PET-MAD-S 1.6 (machine-learned potential) predicts that cubic bismuth orthosilicate (space group I-43d) (uniaxial [001] strain of -0.8%) has a volume per atom of 14.3 Å3/atom. Experiment gives unstrained Bi4Si3O12 (I-43d) a volume of 14.38 Å³/atom (diffraction).
HSE06@PBE gives Mo4S5Te3 (space group Pm) a computed band gap of 0.67 eV.
WC gives matlockite-type SrFBr (remark: doubtful) an orientationally averaged effective hole mass (harmonic average) of 1.103 m_0.
DFT (PBEsol) gives cubic perovskite yttrium orthoaluminate (space group Pm-3m) a volume per atom of 10.0 Å3/atom. Experimentally, YAlO3 (P63/mmc) has a volume of 12.34 Å³/atom (diffraction).
DFT (PBEsol) gives trigonal WRuN2 (space group P3m1) a c33 of 616.4 GPa and a c44 of 58.17 GPa.
r2SCAN meta-GGA predicts that trigonal Te (space group P3121) (-1% biaxial strain in the (0001) plane) has an orientationally averaged effective hole mass (harmonic average) of 0.190 m_0. Experimentally, unstrained Te (P3121) has a hole mass of 0.19 m_e.
DFT (PBEsol) predicts that trigonal InAlN2 (space group P3m1) has a volume per atom of 12.9 Å3/atom.
r2SCAN meta-GGA gives orthorhombic Ga2AlN3 (space group Imm2) (uniaxial [010] strain of +2%) a volume per atom of 11.2 Å3/atom.
r2SCAN meta-GGA gives MnN (space group P63mc) (-1% biaxial strain in the (0001) plane) a net spin moment of 1.06 μB/atom.
PET-OMat-S (machine-learned potential) gives SnWO5 (space group Pm) (+1.2% uniaxial strain along [001]) a volume per atom of 14.4 Å3/atom.
r²SCAN+rVV10 gives rhombohedral PbSi4C3Ge2 (space group R3m) a volume per atom of 15.1 Å3/atom.
SCAN gives WSi3C4 (space group P3m1) (remark: doubtful: the average over energy may be far from the value at the Fermi level itself, and can even change the other way) a DOS within ~0.4 eV of EF of 0.180 states/eV per atom.
PET-MAD-S 1.6 (machine-learned potential) predicts that rhombohedral RuMoN2 (space group R-3m) has a frequency of the lowest Γ-point optical mode (negative values denote imaginary frequencies) of -245.1 cm^-1.
DFT-LDA predicts that ScInAl2As4 (space group P3m1) (-1.5% biaxial strain in the (0001) plane) has a volume per atom of 24.4 Å3/atom.
SevenNet-0 (machine-learned potential) gives tetragonal Hf3ZrO8 (space group P-4m2) a frequency of the lowest Γ-point optical mode (negative values denote imaginary frequencies) of -50.17 cm^-1.
DFT (PBE) predicts that monoclinic Mg3ZnO4 (space group Cm) (remark: doubtful: it includes the strain energy of another functional's geometry) has a ΔEf of -2.32 eV/atom.